Computed values

AgZn (No. 227) | PBEsol | volume: 15.4 Å^3/atom [experimental value: AgZn (Pm-3m): volume = 15.72 Å³/atom (diffraction)]
rock-salt TlCl (Fm-3m) | LDA | volume: 29.5 Å^3/atom [experimental value: TlCl (Pm-3m): volume = 29.68 Å³/atom (diffraction)]
Sr3Al2Si2 (No. 71) | MACE-MPA-0 (machine-learned potential) | volume: 27.6 Å^3/atom [experimental value: volume = 26.64 Å³/atom (diffraction)]
rutile SnO2, input structure in space group 58, Pnnm | rev-vdW-DF2 | volume: 12.7 Å^3/atom [experimental value: volume = 11.97 Å³/atom (diffraction)]
BaCu2Se2 (No. 139), biaxially strained by -1% in the (001) plane | MACE-MPA-0 (machine-learned potential) | volume: 22.1 Å^3/atom [experimental value: unstrained BaCu2Se2 (I4/mmm): volume = 21.52 Å³/atom (diffraction)]
KH (Fm-3m) | MS2 | volume: 22.3 Å^3/atom [experimental value: volume = 23.15 Å³/atom (diffraction)]
Ba2N (No. 166), biaxially strained by +3% in the (0001) plane | SevenNet-l3i5 (machine-learned potential) | volume: 37.7 Å^3/atom [experimental value: unstrained Ba2N (R-3m): volume = 35.03 Å³/atom (293 K, diffraction)]
ordered In0.5Al0.5N (No. 166) | LDA | volume: 10.1 Å^3/atom
ordered LiI0.5Br0.5 (No. 123) | LDA | volume: 21.8 Å^3/atom
rock-salt SrTe (Fm-3m) | PBEsol | volume: 36.2 Å^3/atom
In2NP (No. 115) | MACE-MPA-0 (machine-learned potential) | volume: 20.5 Å^3/atom
AuPd2Sn (No. 187) | PBEsol (remark: doubtful: it relaxed to a cell whose proportions differ from the given one's by over 8%) | volume: 17.3 Å^3/atom
BeZnS2 (No. 115), [001] axis strained uniaxially by -3.6% | SCAN | volume: 16.6 Å^3/atom
cubic Mg2Sn, biaxially strained by +2% in the (001) plane | PET-OMat-S (machine-learned potential) | volume: 26.8 Å^3/atom [experimental value: unstrained Mg2Sn (Fm-3m): volume = 25.80 Å³/atom (diffraction)]
NaCl-type CsF, 3 GPa | PBE | volume: 25.6 Å^3/atom [experimental value: CsF (Fm-3m) at ambient pressure: volume = 27.11 Å³/atom (diffraction)]
low quartz (SiO2), biaxially strained by +2% in the (0001) plane | BKS (force field) | volume: 13.2 Å^3/atom [experimental value: unstrained SiO2 (P3221): volume = 12.58 Å³/atom (298 K, diffraction)]
dhcp Ag, biaxially strained by -4.5% in the (0001) plane | PET-OMat-S (machine-learned potential) | volume: 16.9 Å^3/atom [experimental value: unstrained Ag (P63/mmc): volume = 18.04 Å³/atom (diffraction)]
W2Mo (I4/mmm) | r2SCAN | volume: 15.8 Å^3/atom
α-LiAlO2 (R-3m) | rigid-ion Morse (force field) | volume: 7.9 Å^3/atom [experimental value: LiAlO2 (P41212): volume = 10.52 Å³/atom (diffraction)]
BAlP2 (No. 160) | PET-OMat-S+D3(BJ) (machine-learned potential) | volume: 15.7 Å^3/atom
cubic BAs (F-43m), +1.6% biaxial strain in the (111) plane | GFN1-xTB (tight binding) | volume: 13.4 Å^3/atom [experimental value: unstrained BAs (F-43m): volume = 13.63 Å³/atom (diffraction)]
B2 RuAl (No. 221), biaxially strained by -2% in the (001) plane | PBE | volume: 13.3 Å^3/atom [experimental value: unstrained RuAl (Pm-3m): volume = 13.39 Å³/atom (diffraction)]
ZnO (F-43m) | PET-OMat-S (machine-learned potential) | volume: 12.4 Å^3/atom [experimental value: ZnO (P63mc): volume = 11.90 Å³/atom (298 K, diffraction)]
α-alane (AlH3), 5 GPa | PBE | volume: 7.5 Å^3/atom [experimental value: AlH3 (Pnnm) at ambient pressure: volume = 9.52 Å³/atom (293 K, diffraction)]
hcp Y (P63/mmc), -0.75% biaxial strain in the (11-20) plane | PBE | volume: 32.7 Å^3/atom [experimental value: unstrained Y (P63/mmc): volume = 33.01 Å³/atom (diffraction)]
antiperovskite Ni3InN | PBE+rVV10L | volume: 11.5 Å^3/atom
zinc-blende GaP, biaxially strained by -2.4% in the (001) plane | PBEsol | volume: 19.5 Å^3/atom [experimental value: unstrained GaP (F-43m): volume = 20.24 Å³/atom (diffraction)]
cubic CaAuBi | PET-OMAD-S (machine-learned potential) | volume: 26.7 Å^3/atom [experimental value: volume = 26.80 Å³/atom (diffraction)]
CsCl-type LiAg (Pm-3m), +2% biaxial strain in the (110) plane | PBEsol | volume: 15.3 Å^3/atom [experimental value: unstrained LiAg (Pm-3m): volume = 15.90 Å³/atom (diffraction)]
B2 ZrRu (No. 221) | MACE-MPA-0 (machine-learned potential) | volume: 17.6 Å^3/atom [experimental value: volume = 17.16 Å³/atom (diffraction)]
delafossite CuScO2 (No. 166) | PBE | volume: 13.1 Å^3/atom [experimental value: volume = 12.75 Å³/atom (diffraction)]
ordered Ga0.75Al0.25P (No. 160) | LDA | volume: 19.7 Å^3/atom